Simulation summary

## YScO3 (yttrium scandate) (R-3)
DFT-PBEsol results
Hill shear modulus: 70.15 GPa
E_VRH: 184.1 GPa
C11: 287.1 GPa
C12: 145.9 GPa
C13: 104.5 GPa

## Al2AsP (R3m), +1.5% biaxial strain in the (11-20) plane
DFT-PBEsol results
lattice parameter c: 39.21 Å
density ρ: 3.001 g/cm^3
average nearest-neighbor distance ⟨d_NN⟩: 2.414 Å
minimum first-shell coordination distance d_min of P: 2.394 Å
longest P–X distance (X = first-shell neighbor): 2.424 Å
out-of-plane strain normal to (11-20): -0.906 %

## NaAuF4 (sodium tetrafluoroaurate) (I4/mcm)
PET-MAD-S 1.6 (machine-learned potential) results
V/N: 13.7 Å³ per atom
measured: volume 13.90 Å³/atom (diffraction)

## TiZrBa2O6 (P4/mmm), -0.5% isotropic strain within the (110) plane
DFT-PBE results
remark: doubtful
hole conductivity effective mass (directional harmonic mean): 1.353 m₀

## Fe4ScLa (F-43m), +2% strain applied along the [001] axis
PET-OMat-S (machine-learned potential) results
strain energy: 1.697 meV per atom
σ (uniaxial, tension positive): 1.732 GPa

## AlGaScN3 (P3m1), +5.4% [1-100]/[11-20] shear strain
DFT-PBE results
hole conductivity effective mass (directional harmonic mean): 0.601 m₀
strain energy: 14.34 meV per atom
shear component of the stress tensor: 8.540 GPa

## Hf2ScNaO6 (I-42m)
BLYP results
calculated VBM–CBM gap: 3.08 eV

## NbSe2 (niobium diselenide), two-dimensional crystal
SevenNet-0 (machine-learned potential) results
mean in-plane stiffness (2D Young's modulus): 53.57 N/m

## ordered HgS0.5Te0.5 (P3m1)
DFT-PBE results
remark: doubtful
C44: 10.99 GPa
ν_H: 0.367
speed of sound (longitudinal, polycrystalline): 2.796 km s⁻¹
S-wave velocity of the polycrystalline material: 1.281 km s⁻¹
elastic Debye temperature θ_D: 134.9 K

## B2NSb (P-6m2)
r²SCAN+rVV10 results
density ρ: 4.184 g/cm^3
average nearest-neighbor distance ⟨d_NN⟩: 1.922 Å
a-axis length: 3.328 Å
lattice parameter c: 6.510 Å
average distance from the Sb site to its 3 nearest neighbors: 1.922 Å

## B6N5P (P-6m2), P = 8 GPa
r²SCAN+D3(BJ) results
remark: doubtful: the gap is so narrow that the bands may be crossed or inverted
calculated VBM–CBM gap: 0.04 eV

## NiPdMnGe (F-43m)
revPBE results
total magnetic moment per atom: 1.01 μB per atom

## B1 cadmium sulfide
DFT (LDA) results
bulk modulus B: 97 GPa
measured: CdS (greenockite, P63mc): bulk modulus 62.7 GPa (single crystal, 298 K, adiabatic)

## Sn2GeSiO8 (I-4)
revTPSS results
calculated VBM–CBM gap: 1.79 eV

## Ga3In3S2Se4 (Cm)
HSE06@PBE results
calculated VBM–CBM gap: 1.45 eV

## BiSbTe3 (R-3m), R-3m chemical order, 33% hetero-pairs
PBE+D3(BJ) results
density ρ: 7.286 g/cm^3
average nearest-neighbor distance ⟨d_NN⟩: 3.063 Å
a-axis length: 4.330 Å
lattice parameter c: 60.09 Å